According to r2SCAN, harmonic, Sr3Zr2O7 (I4/mmm) has a lowest optical phonon at Γ (negative if imaginary) by r2SCAN of -32 cm⁻¹, a highest phonon at Γ without the LO shift by r2SCAN of 724 cm⁻¹, a lowest phonon among the waves that double the cell (negative if imaginary) by r2SCAN of -146 cm⁻¹, a most imaginary phonon (negative, or 0 if there is none) by r2SCAN of -146 cm⁻¹ and a top of the phonon spectrum by r2SCAN of 845 cm⁻¹.
According to r2SCAN, harmonic, Ru7Si8 (No. 146) has a lowest optical phonon at Γ (negative if imaginary) by r2SCAN of 143 cm⁻¹, a highest phonon at Γ without the LO shift by r2SCAN of 467 cm⁻¹, a lowest phonon among the waves that double the cell (negative if imaginary) by r2SCAN of 77 cm⁻¹, a most imaginary phonon (negative, or 0 if there is none) by r2SCAN of 0 cm⁻¹, a top of the phonon spectrum by r2SCAN of 479 cm⁻¹ and a mean phonon frequency by r2SCAN of 262 cm⁻¹.
According to r2SCAN, harmonic, Ni12Al11Si (P3) has a lowest optical phonon at Γ (negative if imaginary) by r2SCAN of 141 cm⁻¹, a highest phonon at Γ without the LO shift by r2SCAN of 416 cm⁻¹, a lowest phonon among the waves that double the cell (negative if imaginary) by r2SCAN of 81 cm⁻¹, a most imaginary phonon (negative, or 0 if there is none) by r2SCAN of 0 cm⁻¹, a top of the phonon spectrum by r2SCAN of 417 cm⁻¹ and a mean phonon frequency by r2SCAN of 257 cm⁻¹.
When S (Fddd) is measured, the highest zone-centre phonon is 476.8 cm⁻¹ (vibrational spectroscopy below 20 K). According to r2SCAN+rVV10, harmonic, sulphur (S) (No. 23) has a lowest optical phonon at Γ (negative if imaginary) by r2SCAN of 50 cm⁻¹, a highest phonon at Γ without the LO shift by r2SCAN of 478 cm⁻¹, a lowest phonon among the waves that double the cell (negative if imaginary) by r2SCAN of -31 cm⁻¹, a most imaginary phonon (negative, or 0 if there is none) by r2SCAN of -31 cm⁻¹ and a top of the phonon spectrum by r2SCAN of 486 cm⁻¹.
According to r2SCAN, harmonic, Sc2NiCu (No. 221) has a lowest optical phonon at Γ (negative if imaginary) by r2SCAN of 55 cm⁻¹, a highest phonon at Γ without the LO shift by r2SCAN of 268 cm⁻¹, a lowest phonon among the waves that double the cell (negative if imaginary) by r2SCAN of 61 cm⁻¹, a most imaginary phonon (negative, or 0 if there is none) by r2SCAN of 0 cm⁻¹, a top of the phonon spectrum by r2SCAN of 268 cm⁻¹ and a mean phonon frequency by r2SCAN of 151 cm⁻¹.
Measurements on AgGaS2 (I-42d) find a highest zone-centre phonon of 368.3 cm⁻¹ (E(TO) mode). According to r2SCAN, harmonic, AGS (AgGaS2) (No. 166) has a lowest optical phonon at Γ (negative if imaginary) by r2SCAN of 56 cm⁻¹, a highest phonon at Γ without the LO shift by r2SCAN of 309 cm⁻¹, a lowest phonon among the waves that double the cell (negative if imaginary) by r2SCAN of 31 cm⁻¹, a most imaginary phonon (negative, or 0 if there is none) by r2SCAN of 0 cm⁻¹, a top of the phonon spectrum by r2SCAN of 323 cm⁻¹ and a mean phonon frequency by r2SCAN of 160 cm⁻¹.
According to r2SCAN+rVV10, harmonic, Ag2BiIO6 (No. 148) has a lowest optical phonon at Γ (negative if imaginary) by r2SCAN of 61 cm⁻¹, a highest phonon at Γ without the LO shift by r2SCAN of 677 cm⁻¹, a lowest phonon among the waves that double the cell (negative if imaginary) by r2SCAN of -26 cm⁻¹, a most imaginary phonon (negative, or 0 if there is none) by r2SCAN of -26 cm⁻¹ and a top of the phonon spectrum by r2SCAN of 686 cm⁻¹.
At the r2SCAN, harmonic level, Nb5O7 (No. 123) shows a lowest optical phonon at Γ (negative if imaginary) by r2SCAN of 140 cm⁻¹, a highest phonon at Γ without the LO shift by r2SCAN of 579 cm⁻¹, a lowest phonon among the waves that double the cell (negative if imaginary) by r2SCAN of 63 cm⁻¹, a most imaginary phonon (negative, or 0 if there is none) by r2SCAN of 0 cm⁻¹, a top of the phonon spectrum by r2SCAN of 676 cm⁻¹ and a mean phonon frequency by r2SCAN of 344 cm⁻¹.
According to r2SCAN, harmonic, defect chalcopyrite zinc thiogallate (No. 82) has a lowest optical phonon at Γ (negative if imaginary) by r2SCAN of 110 cm⁻¹, a highest phonon at Γ without the LO shift by r2SCAN of 366 cm⁻¹, a lowest phonon among the waves that double the cell (negative if imaginary) by r2SCAN of 63 cm⁻¹, a most imaginary phonon (negative, or 0 if there is none) by r2SCAN of 0 cm⁻¹, a top of the phonon spectrum by r2SCAN of 396 cm⁻¹ and a mean phonon frequency by r2SCAN of 228 cm⁻¹.
Experiment gives Bi (phase not stated) a highest zone-centre phonon of 97 cm⁻¹ (single crystal, A1g mode, Raman spectroscopy). At the r2SCAN+rVV10, harmonic level, bismuth (Bi) (No. 141) shows a lowest optical phonon at Γ (negative if imaginary) by r2SCAN of 35 cm⁻¹, a highest phonon at Γ without the LO shift by r2SCAN of 62 cm⁻¹, a lowest phonon among the waves that double the cell (negative if imaginary) by r2SCAN of -20 cm⁻¹, a most imaginary phonon (negative, or 0 if there is none) by r2SCAN of -20 cm⁻¹ and a top of the phonon spectrum by r2SCAN of 84 cm⁻¹.
According to r2SCAN, harmonic, LaPtAl (No. 187) has a lowest optical phonon at Γ (negative if imaginary) by r2SCAN of 82 cm⁻¹, a highest phonon at Γ without the LO shift by r2SCAN of 294 cm⁻¹, a lowest phonon among the waves that double the cell (negative if imaginary) by r2SCAN of -21 cm⁻¹, a most imaginary phonon (negative, or 0 if there is none) by r2SCAN of -21 cm⁻¹ and a top of the phonon spectrum by r2SCAN of 299 cm⁻¹.
At the r2SCAN+rVV10, harmonic level, full-Heusler Ba2AuSb shows a lowest optical phonon at Γ (negative if imaginary) by r2SCAN of 43 cm⁻¹, a highest phonon at Γ without the LO shift by r2SCAN of 103 cm⁻¹, a lowest phonon among the waves that double the cell (negative if imaginary) by r2SCAN of 33 cm⁻¹, a most imaginary phonon (negative, or 0 if there is none) by r2SCAN of 0 cm⁻¹, a top of the phonon spectrum by r2SCAN of 130 cm⁻¹ and a mean phonon frequency by r2SCAN of 69 cm⁻¹.